According to r²SCAN+rVV10, a (11-20)-oriented GaAl3AsSb3 surface [R3m, rhombohedral] (film thickness 6.5 Å) has a calculated E_g^dir of 0.395 eV. According to WC, the (0001) surface of In [P63/mmc] (5.4 Å film) has a N(E) within ~0.2 eV of E_F of 0.669 states/eV per atom. At the PBE+D3(BJ) level, a neutral Te-on-Se antisite (TeSe) (site 1 of 7) in Mo4Se7Te [P3m1, trigonal] (simulation box of 36 atoms) shows a mean radial shift ⟨Δr⟩ of the defect's first neighbours (negative if inward) of 0.066 Å and a greatest distance moved by any host atom of 0.075 Å. According to DFT-PBEsol, Hf replacing Ti (HfTi) in A15 Ti3Au (16.7% Hf substitution) has a N(E) within ~0.4 eV of E_F of 1.068 states/eV per atom. According to DFT-PBEsol, a Rh substitutional (RhCo) (16-fold site) in Co [Fd-3m, cubic] (substitution level 1/24) has an energy of substitution of -0.27 eV. At the DFT-r2SCAN level, a (111)-oriented Au surface [Fm-3m, cubic] (film thickness 18.8 Å) shows a work function Φ of 5.26 eV. Experimentally, the (111) surface of Au (Fm-3m) has a work function of 5.31 eV ((111) face). At the DFT (LDA) level, a (010)-oriented AgAlSSe surface [Cc, monoclinic] (film thickness 12.2 Å) (remark: doubtful: it includes the strain energy of another functional's geometry) shows a surface energy of 0.52 J/m^2. At the DFT-PBEsol level, a neutral Sn-on-Ge antisite (SnGe) (site 3 of 3) in Sn2Si3Ge5 [Cm, monoclinic] (simulation box of 30 atoms) shows a calculated energy separation between the highest filled and lowest empty states of 0.194 eV. At the DFT (LDA) level, a (11-20)-oriented CuPt-ordered InGaSb2 surface (film thickness 4.4 Å) shows an ionization potential (IP) of 5.01 eV. According to DFT-r2SCAN, the (0001) surface of Pt3In2 [P63/mmc] (6.9 Å film) (remark: doubtful) has a N(E) within ~0.2 eV of E_F of 0.374 states/eV per atom. According to SevenNet-0 (machine-learned potential), Cd3Mg3S4Se2 [P3m1] has a Hill shear modulus of 11.83 GPa, an isotropic Young's modulus in the Voigt–Reuss–Hill (VRH) scheme of 32.81 GPa, a C11 of 68.86 GPa, a C12 of 41.05 GPa, a C13 of 33.82 GPa and a C33 of 81.94 GPa. At the optB88-vdW level, WMoTe4 [P-6m2, hexagonal] shows an enthalpy of formation of -0.07 eV/atom. At the DFT (LDA) level, Cd2HgS2Se [Cm, monoclinic] shows an atomic volume of 25.1 Å^3/atom. At the revPBE level, a (010)-oriented HfZrO4 surface [Pmmn, orthorhombic] (film thickness 5.4 Å) shows an E_vac − E_CBM of 1.95 eV. At the DFT-PBEsol level, the (11-20) surface of SrCd2PSb [P3m1] (4.5 Å film) shows a surface energy of 0.55 J/m^2. According to DFT-PBE, a (110) film of PbBi (about 12 Å thick ({100} on the underlying cubic axes)) has a N(E) within ~0.2 eV of E_F of 0.611 states/eV per atom. According to DFT-PBE, Mo3ReS8 [Pm] has a calculated bandgap energy of 0.00 eV. At the MACE-MPA-0+D3(BJ) (machine-learned potential) level, a neutral Bi-on-Te antisite in ScBiO2Te [Fmm2] (under -2% of biaxial strain in the (110) plane (on the ordered crystal's own axes), 25-atom cell, from the pure elements) shows a defect formation enthalpy ΔH_f of 1.74 eV. According to DFT-r2SCAN, a (010)-oriented Li2VO3 surface [Cc, monoclinic] (film thickness 12.7 Å) has a largest on-site spin moment of 1.179 μ_B. At the DFT-PBEsol level, a (110)-oriented TiNiGe2 surface [Pmn21, orthorhombic] (film thickness 9.8 Å) shows a N(E) within ~0.2 eV of E_F of 0.653 states/eV per atom. At the PBE+D3(BJ) level, a (11-20)-oriented In2Al3P2As3 surface [R3m, rhombohedral] (film thickness 8.1 Å) shows an ionization potential (IP) of 5.20 eV. At the DFT-PBEsol level, a (010)-oriented HfTa2C3 surface [Immm, orthorhombic] (film thickness 6.7 Å) shows a work function Φ of 3.42 eV. According to DFT-PBEsol, SnSi3SSe7 [P1] has a CBM effective mass of 1.16 m_0. At the DFT-PBEsol level, the (001) surface of Co2Ni2Cu [Immm] (18.6 Å film) shows a mean nearest-neighbour (NN) spacing of 2.405 Å, a height difference between the highest and lowest nuclei in the film of 17.16 Å and a shortest interatomic distance of 2.374 Å.